{"formula": "Bi2PdPt2", "sg": "R-3m, #166", "case": "-1% isotropic strain within the (0001) plane", "xc": "SevenNet-0 (machine-learned potential)", "lowest zone-center optical phonon frequency (negative if imaginary) [cm-1]": 67.83}
{"formula": "P2W", "sg": "C2/m, #12", "case": "+1.5% isotropic strain within the (100) plane", "xc": "r2SCAN meta-GGA", "unit-cell edge length a [Å]": 8.464, "lattice constant b [Å]": 3.238, "c-axis lattice parameter [Å]": 7.587, "ρ_calc [g/cm³]": 9.058, "average nearest-neighbor distance [Å]": 2.396, "distance from phosphorus to the closest atom in its first coordination shell [Å]": 2.193, "experimental value": "P2W (alpha, monoclinic OsGe2-type, C2/m): a = 8.49, b = 3.162, c = 7.456 Å (single crystal, single-crystal X-ray diffraction, on the paper's own axes); unstrained P2W (α, C2/m): density = 9.3 g/cm³"}
{"formula": "In2Ga2AsP3", "sg": "P3m1", "xc": "HSE06 hybrid DFT", "ΔEf [eV per atom]": -0.36}
{"formula": "L10 MnPt", "case": "+1.6% strain applied along the [001] axis", "xc": "HSE06 hybrid DFT", "strain energy per atom [meV/atom]": 1.458, "axial stress under uniaxial loading (tensile positive) [GPa]": 2.076}